Simulation summary

Q: What does r²SCAN give for Ag(Pd) in FePtPdCu (I-4m2) (1/8 substitution)?
A: The lattice parameter a is 3.949 Å, the lattice parameter c is 7.002 Å, the mean dopant–neighbour distance over the 12 closest atoms is 2.711 Å and the relative change in volume per atom is 0.477 %.

Q: What does r2SCAN+D4 give for La(Lu) (q = 0) (site 1 of 2) in La3LuO6 (R-3) (40-site supercell, all Δμ = 0 relative to the elemental phases)?
A: The E_f is 0.55 eV.

Q: What does PBEsol give for Ca4FeMn2C5 (C2/m)?
A: The Poisson's ratio (Hill) is 0.306, the polycrystalline longitudinal sound velocity is 6.163 km s⁻¹, the polycrystalline transverse sound velocity is 3.261 km s⁻¹ and the elastic-constant Debye temperature TD is 432.4 K.

Q: What does HSE06+D3(BJ) give for a nanosheet of TaWS3Se (Pm) (2-layer)?
A: The calculated bandgap energy is 0.00 eV.

Q: What does rVV10 give for Pt5PdSe12 (C2/m)?
A: The mean density of states in a window of roughly ±0.4 eV centred on EF is 0.296 states/eV per atom.

Q: What does PBEsol give for a slab cut parallel to the (101) plane of Ta3B2 (roughly 9 Å in thickness, outermost Ta sites occupied by Nb)?
A: The work function φ is 3.92 eV.

Task: estimate the LDA result for Cl(Te) in CaYCuSTe2 (Cmcm) (1/12 substitution).
Answer: calculated largest energy gap near the Fermi level 0.496 eV and calculated energy of the lowest unoccupied state relative to the highest occupied state 0.000 eV

Task: estimate the PBEsol result for a neutral Ge interstitial in SnGe2Si2 (Imm2) (30-atom cell, from the pure elements).
Answer: E_f 2.56 eV

Task: estimate the r²SCAN result for Ti(Pd) in MnP-type PdSi (1/16 substitution).
Answer: mean density of states in a window of roughly ±0.4 eV centred on EF 0.320 states/eV per atom

Q: What does vdW-DF give for the (101) surface of CrIr (P4/mmm) (thickness t = 4.3 Å) (remark: doubtful: it includes the strain energy of another functional's geometry)?
A: The specific surface energy is 2.26 J/m².

Task: estimate the r²SCAN result for Ga3Al3P5Sb (Cm).
Answer: lattice parameter a 17.19 Å, b 3.943 Å and lattice parameter c 7.891 Å

Q: What does HSE12s give for BaMnP2Se8 (P-3)?
A: The largest local spin magnetic moment μ_spin is 4.104 μB.

Task: estimate the HSE06 result for a slab cut parallel to the (10-10) plane of AuGa (roughly 10 Å in thickness, outermost Ga sites occupied by In).
Answer: mean density of states in a window of roughly ±0.2 eV centred on EF 0.330 states/eV per atom

Q: What does vdW-DF-cx give for In4Sn5 (I4/mmm) (remark: doubtful)?
A: The mean density of states in a window of roughly ±0.4 eV centred on EF is 0.450 states/eV per atom.

Q: What does r²SCAN give for CeLuGa2O6 (R32) (remark: doubtful: it includes the strain energy of another functional's geometry)?
A: The formation energy from the elements is -2.92 eV atom⁻¹.

Task: estimate the HSE06 result for MoPd4 (R-3m).
Answer: calculated bandgap energy 0.00 eV

Task: estimate the HSE06 result for Vac(Bi) (q = 0) (7-fold site) in MnBi2Te4 (P-1) (28-atom supercell) (remark: not the ground state).
Answer: calculated largest energy gap near the Fermi level 0.817 eV, calculated energy of the lowest unoccupied state relative to the highest occupied state 0.000 eV, total spin moment per cell 17 μB and largest local spin magnetic moment μ_spin 4.468 μB
Experimentally, undoped MnBi2Te4 (R-3m) has a band gap of 0.17 eV (single crystal, 30 K, infrared interband onset).

Q: What does HSE06+D3(BJ) give for a nanosheet of WMo2S6 (Cm) (4-layer) (remark: doubtful)?
A: The conduction band minimum below the vacuum level is 4.33 eV.

Task: estimate the HSE06 result for K2CdGeSeS3 (Cm).
Answer: formation energy from the elements -0.92 eV atom⁻¹

Q: What does HSE06@PBE give for a sheet of Sb2SeS2?
A: The calculated bandgap energy is 1.41 eV.

Task: estimate the mBEEF result for the (11-20) surface of YTlGeBr6 (P312) (7.2 Å film).
Answer: ionization potential (IP) 7.25 eV

Task: estimate the HSE06 result for the (110) surface of CsNa2Bi (Fm-3m) (11.5 Å film).
Answer: conduction band minimum below the vacuum level 2.03 eV

Task: estimate the r²SCAN result for Nb3VCu8 (C2/m).
Answer: mean density of states in a window of roughly ±0.4 eV centred on EF 0.561 states/eV per atom and mixing enthalpy with respect to Immm NbCu2 and Immm VCu2 0.596 meV per atom

Task: estimate the HSE12+SOC result for Au3Cu2Ge (P4/mmm).
Answer: mean density of states in a window of roughly ±0.2 eV centred on EF 0.262 states/eV per atom

Q: What does r²SCAN give for CdZn3S3Te (Cm) (remark: doubtful)?
A: The mh* (harmonic average over directions) is 0.465 m_0.

Q: What does rev-vdW-DF2 give for Hf4IrZn3 (Pmmm)?
A: The mean density of states in a window of roughly ±0.4 eV centred on EF is 0.542 states/eV per atom.

Q: What does MS-B86bl give for the (001) surface of Au2Al (Pnma) (thickness t = 8.9 Å) (remark: doubtful: it includes the strain energy of another functional's geometry)?
A: The specific surface energy is 1.21 J/m².

Task: estimate the HSE06 result for the (100) surface of TiV5 (Cmmm) (thickness t = 4.3 Å) (remark: doubtful: it includes the strain energy of another functional's geometry).
Answer: specific surface energy 2.28 J/m²

Task: estimate the WC result for O substituting for C (site 1 of 3) in W4MoC5 (P-6m2) (20% O).
Answer: mean density of states in a window of roughly ±0.4 eV centred on EF 0.187 states/eV per atom

Task: estimate the PET-MAD-S 1.6 (machine-learned potential) result for CaMg2Rh (Pnma) (remark: without LO-TO splitting).
Answer: highest-frequency Γ mode without LO–TO splitting 301 cm^-1

Task: estimate the TASK result for Vac(Cl) (q = 0) (site 2 of 2) in RbYIn2Cl6 (R3) (30-atom supercell).
Answer: calculated largest energy gap near the Fermi level 2.904 eV and calculated energy of the lowest unoccupied state relative to the highest occupied state 1.695 eV

Q: What does rMS-RPBEl give for the (100) surface of RbK2OsO4 (I-4m2) (thickness t = 15.8 Å)?
A: The calculated bandgap energy is 0.00 eV.